First-principles data

With r2SCAN meta-GGA, we obtain for AuFe₄Pt₃ (P4/mmm) a total magnetic moment per atom of 1.74 μ_B/atom.
Calculations on AgRh₅Sn₂ (C2/m) with r2SCAN meta-GGA yield a H₂O adsorption energy using the regularized-restored SCAN (r²SCAN) functional of -0.47 eV, a NH₃ adsorption energy using the regularized-restored SCAN (r²SCAN) functional of -0.85 eV and a r2SCAN adsorption energy difference (H₂O minus NH₃) of 0.38 eV.
Calculations on the (0001) surface of Pt2SnGe2 (P63/mmc) with learned potential, on a structure that it relaxed and DFT didn't yield a ML-potential ΔE_ads(CO) on the ML-relaxed, not DFT-relaxed, structure of -0.13 eV.
With an optimally tuned hybrid with spin-orbit coupling, we obtain for Ag₂HgI₂S (Cmc2₁) a calculated band gap of 3.13 eV.
Calculations on LiBaGa2AlN4 (P42/m) with r2SCAN+U, at the ground state's structure yield an estimated depth of the Ce³⁺ 5d level below the conduction band edge of 0.80 eV.
With r2SCAN meta-GGA, we obtain for OSr (P6₃/mmc) a calculated smallest valence-to-conduction band separation at the same k-point of 3.82 eV. In experiments on OSr (NaCl structure, Fm-3m), the smallest direct gap is 5.79 eV (2 K, at X).
Calculations on BiSc3(BO3)4 (R32) with r2SCAN meta-GGA yield a stabilization energy due to electron self-trapping of 1.18 eV, a self-trapped electron level depth of 2.73 eV and a self-trapping energy EST of an electron polaron on a metal or metalloid atom of 1.18 eV.
With r2SCAN meta-GGA, we obtain for LiTiTa3N5 (C2) a minimum plasma frequency over all directions of 0.52 eV, a max. eigenvalue of the ωp tensor of 1.21 eV, a plasma frequency for light polarized along a of 1.21 eV, a plasma frequency ωp along b of 0.79 eV, a plasma energy along the c direction of 0.52 eV and an rms Fermi velocity of 2.39 10⁵ m/s.
With HSE06 hybrid DFT, we obtain for B₂N₄Zn₃ (R3̄m) a calculated band gap of 2.96 eV.
With HSE06 hybrid DFT, we obtain for KScSe₂ (P6₃/mmc) a calculated band gap of 2.36 eV.
With HSE06 hybrid DFT, we obtain for Li2CdGeO4 (Pc) a calculated band gap of 4.19 eV.
With HSE06 hybrid DFT, we obtain for CsRbTe₃ (Cmc2₁) a calculated band gap of 1.04 eV.
With r2SCAN meta-GGA, we obtain for the (100) BiRhSb surface (P2₁/c) (remark: on (100), next to Rh) a H₂ dissociation barrier relative to the adsorbed molecule at the r2SCAN level of 0.07 eV, a H₂ dissociation TS energy (r2SCAN) of -0.18 eV and a r2SCAN energy of H₂ fragments coadsorbed on neighboring sites of -0.20 eV.
Calculations on Ga₂Te₅ (I4/m) with HSE06 hybrid DFT yield a calculated smallest valence-to-conduction band separation at the same k-point of 1.56 eV. Experimentally, Ga2Te5 (I4/m) has a smallest direct gap of 1.36 eV (film, optical absorption corrected for scattering).
Calculations on the (112̄1) B₂Co₃Mg surface (P6/mmm) (no spin) with r2SCAN meta-GGA yield a vacuum work function of 4.41 eV.
With r2SCAN meta-GGA, we obtain for Ir₅Y₄ (P6₃/mmc) a shear modulus of elasticity of 43 GPa and a Young's modulus of 116 GPa.
With r2SCAN meta-GGA, we obtain for B₂Co₂Sm (I4/mmm) (remark: 4f moments left out) a total magnetic moment per atom of 0.00 μ_B/atom.
With r2SCAN meta-GGA, we obtain for Ca₇F₄₈Ge₈Sn (R3) a mean atomic volume of 14.3 A^3/atom.
Calculations on the (0001) BiNb₂S₄ surface (R3̄m) with optB88-vdW yield a vacuum work function of 6.10 eV.
With r2SCAN meta-GGA, we obtain for the (110) surface of AcIr2Si2 (P21/c) a vacuum work function of 3.00 eV.
Calculations on GaHoO₃ (Ia3̄) with r2SCAN meta-GGA yield a calculated density of 7.78 g/cm³ and an energy relative to the most stable decomposition products of 27 meV per atom.
Calculations on the (012) Ba₃Cu₂F₃LiSSe₂ surface (Pmmn) with r2SCAN meta-GGA yield a surface energy σ of 0.46 J m⁻².
Calculations on the (001) InNi₂Ti surface (Pmma) (no spin) with r2SCAN meta-GGA yield a vacuum work function of 4.44 eV.
Calculations on the (110) GeMgSb₂ surface (I4̄2d) with r2SCAN+rVV10 yield a surface energy σ of 0.63 J m⁻².
With r2SCAN meta-GGA, we obtain for Co₂Fe₃Mn₃Zr₄ (P6̄m2) a total magnetic moment per atom of 1.29 μ_B/atom.
With HSE06 hybrid DFT, we obtain for CdGeN₂ (I4̄2d) a total magnetic moment per atom of 0.00 μ_B/atom.
Calculations on Ba₂Ca₂H₅RbS₄Sr₂ (Ccce) with an estimate of Ce³⁺'s light (r2SCAN+U ΔSCF and a learned potential's force constants, scaled to measurement) yield an est. Ce(III) 5d-to-4f transition energy in emission of 1.69 eV.
With r2SCAN+rVV10, we obtain for Ac2Th (I4/mmm) a bulk modulus B of 32 GPa.
Calculations on AsB₆Li₉ (P6₃/mcm) with HSE06 hybrid DFT yield a calculated band gap of 0.00 eV.
Calculations on AlCu₃Hf₅Ir₂Sn₄ (Cmc2₁) with r2SCAN meta-GGA yield a formation energy of -0.51 eV atom⁻¹.
With r2SCAN+rVV10, we obtain for the (0001) surface of MgIn4As4Te (P-3m1) a vacuum work function of 6.55 eV.
Calculations on Mg3Hg2Be5F20 (I41/a) with r2SCAN meta-GGA yield a formation energy of -3.15 eV atom⁻¹.